Calculated properties

According to HSE06, ordered Cd0.5Hg0.25Mg0.25Se (space group Pmm2) (fixed Cd2HgMgS4 cell) has a computed smallest direct gap of 1.709 eV. According to r2SCAN0, ordered Cs0.5K0.5NaSe (space group P4mm) has a computed smallest direct gap of 3.922 eV. At the DD-RSH-CAM level, TaCoSi (space group F-43m) shows a computed smallest direct gap of 1.763 eV. At the TM level, zinc blende BP ((110) plane strained biaxially by -1%) shows a computed smallest direct gap of 3.384 eV. When BP (F-43m) is measured, the smallest direct gap is 4.25 eV (film, photo- and electroreflectance). At the mTASK level, TiSiC2 (space group P-4m2) (+2% uniaxial strain along [001], other dimensions held) shows a computed smallest direct gap of 0.734 eV. According to HSE06, ordered AlP0.8As0.2 (space group Imm2) has a computed smallest direct gap of 2.131 eV. At the DD-RSH-CAM level, ordered ZnS0.5Se0.5 (space group P3m1) ((0001) plane strained biaxially by +1%) shows a computed smallest direct gap of 3.118 eV. According to HISS+SOC, inverse spinel TiMg2O4 (space group Imma) has a computed smallest direct gap of 5.184 eV. At the HISS level, ScZnRhO4 (space group Imma) (-0.75% biaxial strain in the (100) plane) shows a computed smallest direct gap of 3.780 eV. At the HISS+SOC level, LiBa2O2Br (space group R-3m) shows a computed smallest direct gap of 5.281 eV. According to PBEsol+D3(BJ), AlAuS2 (space group P63/mmc) has a computed smallest direct gap of 1.593 eV. At the LDA level, ZnBeS2 (space group P-4m2) shows a computed smallest direct gap of 3.041 eV. According to revTPSS, Tl2HSBr (space group P21/m) has a computed smallest direct gap of 1.920 eV. At the PBEsol level, ordered KI0.25Cl0.25Br0.5 (space group I-4) ((001) plane strained biaxially by +2.25%) shows a computed smallest direct gap of 3.993 eV. According to HSE06, Zn5Mg2S7 (space group R3m) has a computed smallest direct gap of 3.430 eV. According to DSH, AlN (space group F-43m) (+3% biaxial strain in the (001) plane) has a computed smallest direct gap of 5.775 eV. When AlN (F-43m) is measured, the smallest direct gap is 5.93 eV (film, spectroscopic ellipsometry). At the HSE06 level, CaLuPO (space group R-3m) shows a computed smallest direct gap of 2.759 eV. According to LDA, Sn2GeS5Se (space group P3m1) has a computed smallest direct gap of 0.678 eV. According to HISS, Cd2Ba2O2SeTe (space group P3m1) has a computed smallest direct gap of 2.038 eV. According to HSE06, ordered Mg0.5Hg0.5SnP2 (space group I-4) (+1.6% strain along the [001] axis, no transverse cell relaxation) has a computed smallest direct gap of 1.234 eV, a strain energy Es of 1.820 meV per atom and a σ_uniaxial (tensile > 0) of 1.444 GPa. According to PBEsol, ordered Cd0.5Zn0.5S0.5Se0.5 (space group R3m) (uniaxial strain ε = -1.5% along [0001]) has a computed smallest direct gap of 0.606 eV. Experiment gives Cd0.5Zn0.5S0.5Se0.5 (wurtzite, P63mc) a band gap of 2.43 eV (film, 300 K, optical transmission). At the SG4 level, PtTiO4 (space group I41md) shows a computed smallest direct gap of 0.661 eV. According to r2SCAN, ordered RbGaSe0.5Te1.5 (space group C2) has a computed smallest direct gap of 1.861 eV. According to r2SCAN+D3(BJ), Y2CBr2 (space group R-3m) has a computed smallest direct gap of 1.208 eV. According to DD-RSH-CAM, ordered Hg0.5Zn0.5S (space group Cm) has a computed smallest direct gap of 1.926 eV. At the HSE06 level, α-VBiPbO5 (at 10 GPa) shows a computed smallest direct gap of 3.908 eV. At the r2SCAN50 level, half-Heusler IrNbGe shows a computed smallest direct gap of 4.492 eV. At the LAK level, ordered Ga0.2In0.8P0.4As0.6 (space group Imm2) ((001) plane strained biaxially by +3%) shows a computed smallest direct gap of 0.712 eV. According to HSE06, Zn2SrP2 (space group I4/mmm) has a computed smallest direct gap of 1.383 eV. Measurements on Zn2SrP2 (P-3m1) find a smallest direct gap of 1.89 eV (powder, diffuse reflectance). At the mTASK level, ordered Ga0.8Al0.2P (space group I-4) shows a computed smallest direct gap of 3.272 eV. At the GW (G0W0 from r2SCAN) level, PtN2 (space group Pa-3) ((001) plane strained biaxially by +1.6%) shows a computed smallest direct gap of 1.982 eV. At the vdW-DF3-opt1 level, wurtzite ZnTe (space group P63mc) (-1.2% biaxial strain in the (10-10) plane) shows a computed smallest direct gap of 1.242 eV. When ZnTe (P63mc) is measured, the band gap is 2.3 eV (nanostructure, micro-photoluminescence of single nanowires at room temperature).